Calculated properties

alpha-GeTe (R3m), +1% biaxial strain in the (0001) plane by PET-MAD-S 1.6 (machine-learned potential) -> directionally averaged lattice thermal conductivity κL at 300 K 3.780 W m-1 K-1, lattice thermal conductivity κ⊥ (normal to c) at 300 K 4.435 W m-1 K-1, κL along the c axis at 300 K 2.470 W m-1 K-1, isotopically pure lattice thermal conductivity κ_pure at 300 K, averaged over x, y and z 3.903 W m-1 K-1; vs expt.: GeTe (rhombohedral, R3m): thermal conductivity 8 W/(m K) (300 K, total, p-type with high carrier concentration); unstrained GeTe (R3m): thermal conductivity 1.75 W/(m K) (polycrystal, 295 K, less the electrons' part, laser flash), thermal conductivity 7 W/(m K) (300 K)
Be3Zn5S7Se (P3m1) by r2SCAN (remark: doubtful) -> directionally averaged lattice thermal conductivity κL at 300 K 12.45 W m-1 K-1
rhombohedral ordered In0.5Ga0.5P0.75As0.25 (R3m) by PET-OMAD-S (machine-learned potential) -> directionally averaged lattice thermal conductivity κL at 300 K 25.11 W m-1 K-1, lattice thermal conductivity κ⊥ (normal to c) at 300 K 27.21 W m-1 K-1, isotopically pure lattice thermal conductivity κ_pure at 300 K, averaged over x, y and z 25.45 W m-1 K-1
tetragonal AgPN2 (I-42d) by r2SCAN (remark: doubtful: two programs disagree under PBEsol) -> directionally averaged lattice thermal conductivity κL at 300 K 16.23 W m-1 K-1, lattice thermal conductivity κ⊥ (normal to c) at 300 K 15.68 W m-1 K-1, κL along the c axis at 300 K 17.32 W m-1 K-1, isotopically pure lattice thermal conductivity κ_pure at 300 K, averaged over x, y and z 16.30 W m-1 K-1
hexagonal LiO (P63/mmc) by r2SCAN -> directionally averaged lattice thermal conductivity κL at 300 K 7.784 W m-1 K-1, lattice thermal conductivity κ⊥ (normal to c) at 300 K 8.368 W m-1 K-1, κL along the c axis at 300 K 6.616 W m-1 K-1, isotopically pure lattice thermal conductivity κ_pure at 300 K, averaged over x, y and z 7.868 W m-1 K-1
tetragonal ordered MgSe0.5S0.5 (P4/nmm), 2:2 superlattice by PBEsol -> directionally averaged lattice thermal conductivity κL at 300 K 7.832 W m-1 K-1, lattice thermal conductivity κ⊥ (normal to c) at 300 K 8.576 W m-1 K-1, κL along the c axis at 300 K 6.345 W m-1 K-1, isotopically pure lattice thermal conductivity κ_pure at 300 K, averaged over x, y and z 8.020 W m-1 K-1
HfZrO4 (Cmmm), at 6 GPa by PET-OMAD-S (machine-learned potential) -> directionally averaged lattice thermal conductivity κL at 300 K 16.84 W m-1 K-1, isotopically pure lattice thermal conductivity κ_pure at 300 K, averaged over x, y and z 16.98 W m-1 K-1
rhombohedral BiTlS2 (R-3m), external pressure of 2 GPa by PET-OMat-S (machine-learned potential) (remark: doubtful) -> directionally averaged lattice thermal conductivity κL at 300 K 1.443 W m-1 K-1, lattice thermal conductivity κ⊥ (normal to c) at 300 K 1.527 W m-1 K-1, κL along the c axis at 300 K 1.274 W m-1 K-1, isotopically pure lattice thermal conductivity κ_pure at 300 K, averaged over x, y and z 1.444 W m-1 K-1; vs expt.: BiTlS2 (R-3m) at ambient pressure: thermal conductivity 0.875 W/(m K) (300 K)